Calculated properties

| formula | symmetry | measured | theory | remark | volume [Å³/atom] |
|---|---|---|---|---|---|
| LiO | Pnma, No. 62 | LiO (P63/mmc): volume = 8.47 Å³/atom (diffraction) | r²SCAN+rVV10 | - | 8 |
| ordered BaSe0.4S0.4Te0.2 | Cm, No. 8 | - | r2SCAN | - | 37 |
| ScPd5Ge2 | Immm, No. 71 | - | r2SCAN | - | 16 |
| Nb2WSe2S4 | Cm, No. 8 | - | rVV10 | - | 21 |
| Ti2Co | I4/mcm, No. 140 | Ti2Co (Fd-3m): volume = 12.70 Å³/atom (diffraction) | PBEsol | - | 14 |
| ZrPtNi3Pd | R3m, No. 160 | - | PBEsol | - | 13 |
| Sr4Cu3NiGe2Si2 | Fmm2 | - | MACE-MPA-0 (machine-learned potential) | - | 23 |
| Ca3NiMnO6 | R-3c, No. 167 | - | r2SCAN | not the ground state | 11 |
| MnNi2S6 | C2/m | - | rVV10 | - | 18 |
| Ni3InAl2 | P4/mmm | - | r²SCAN+rVV10 | - | 13 |
| LuGaO3 | R-3c, No. 167 | - | PBEsol | - | 11 |
| Au3Cu | R-3m, No. 166 | Au3Cu (Pm-3m): volume = 15.76 Å³/atom (diffraction) | PBEsol | - | 16 |
| palmierite-type Sr3V2O8 | - | volume = 14.10 Å³/atom (diffraction) | PBEsol | - | 14 |
| HfTiBi | Pnma, No. 62 | - | PET-OMAD-S (machine-learned potential) | - | 21 |
| Be3HgZn2Te6 | Cm, No. 8 | - | r2SCAN | - | 27 |
| RbAgCdSe2 | I-4m2, No. 119 | - | PET-MAD-S 1.6 (machine-learned potential) | - | 28 |
| ScCl3 | R-3, No. 148 | volume = 26.11 Å³/atom (293 K, diffraction) | PET-OMat-S+D3(BJ) (machine-learned potential) | - | 26 |
| GaS | I4/mcm, No. 140 | GaS (P63/mmc): volume = 21.57 Å³/atom (diffraction) | MACE-MPA-0 (machine-learned potential) | - | 22 |
| ordered Cd0.5Hg0.5Te | I-42d, No. 122 | - | MACE-MPA-0 (machine-learned potential) | - | 37 |
| CdMg2S3 | Cm | - | PET-OMAD-S (machine-learned potential) | - | 23 |
| LiCNS | Pnma, No. 62 | - | r²SCAN+D3(BJ)-ATM | - | 15 |
| Ag3Sn | Imm2, No. 44 | Ag3Sn (Pmmn): volume = 18.49 Å³/atom (diffraction) | PBEsol | - | 18 |
| Ti3Fe | C2/m, No. 12 | - | r2SCAN | - | 15 |
| PdAg3 | P63/mmc | - | r²SCAN+D3(BJ) | - | 16 |